Computed values

With rVV10, we obtain for ordered Zr0.5Ti0.5Se2 [P2/m] a mean distance from the Se site to its 3 nearest neighbours of 2.657 Å. With DFT-PBEsol, we obtain for CuHgGaTe3 [Cm] (remark: without LO-TO splitting) a top optical phonon of 209 cm⁻¹. With DFT-r2SCAN, we obtain for B2 PdCu [Pm-3m] a lattice constant a of 2.980 Å, a density of 10.66 g/cm³ and a mean distance to the nearest neighbour of 2.581 Å. Experimentally, PdCu (Pm-3m) has a = 2.995 Å (CsCl type (B2)). Calculations on Mg3Zn3S2Te4 [P3m1] with DFT-PBEsol yield a volume of 27.1 Å³ per atom. With PET-OMat-S (machine-learned potential), we obtain for ordered Mg0.2Cd0.8S0.4Se0.6 [R3m] (remark: without LO-TO splitting) a top optical phonon of 304 cm⁻¹. With DFT-r2SCAN, we obtain for Rh2Zr3Cd [Fmmm] (on the lattice of Rh2CdIn3) a mean distance to the nearest neighbour of 2.733 Å and a mean distance from the Zr site to its 10 nearest neighbours of 2.990 Å. With PET-OMAD-S (machine-learned potential), we obtain for chalcopyrite copper indium ditelluride (-2% uniaxial strain along [100]) a volume of 29.6 Å³ per atom. Experimentally, unstrained CuInTe2 (I-42d) has a volume of 29.33 Å³/atom (diffraction). Calculations on AgZn2AlTe4 [I-42m] (at 1.5 GPa) with DFT (LDA) yield a calculated band gap of 1.27 eV. With optB86b-vdW, we obtain for AgAlSiS4 [I-4] a calculated band gap of 2.79 eV. With PET-OMAD-S (machine-learned potential), we obtain for SrZn2P2 [P-3m1] a volume of 19.9 Å³ per atom. With DFT-PBEsol, we obtain for Y4FeRuNi2 [I4/mmm] a bulk modulus of 103 GPa. Calculations on kesterite copper cadmium germanium sulfide [I-4] with DFT-PBEsol yield an elastic constant C33 of 105.1 GPa, an elastic constant C44 of 40.85 GPa, a highest zone-centre vibration of the computed cell of 350.8 cm⁻¹, a Poisson's ratio (Hill average) of 0.334, a longitudinal speed of sound in a polycrystal of 5.020 km/s and a transverse speed of sound in a polycrystal of 2.504 km/s. Calculations on Cu8Ge [I4/mmm] with DFT-HSE06 yield a density of states within about 0.4 eV of the Fermi level of 0.217 states/eV per atom. With DFT-PBEsol, we obtain for GaAl3BP5 [R3m] (+2% biaxial strain in the (0001) plane, other dimensions held) a lowest optical phonon at the zone centre (negative if imaginary) of 66.57 cm⁻¹. With AM05, we obtain for BaMg2AgGa [I4mm] (remark: doubtful: it relaxed to a cell whose proportions differ from the given one's by over 8%) an energy of formation of -0.23 eV per atom. With DFT-r2SCAN, we obtain for TaIrPtAl [R3m] (on the lattice of TaIrCoAl) a density of states within about 0.4 eV of the Fermi level of 0.760 states/eV per atom and a highest zone-centre vibration of the computed cell of 311.5 cm⁻¹.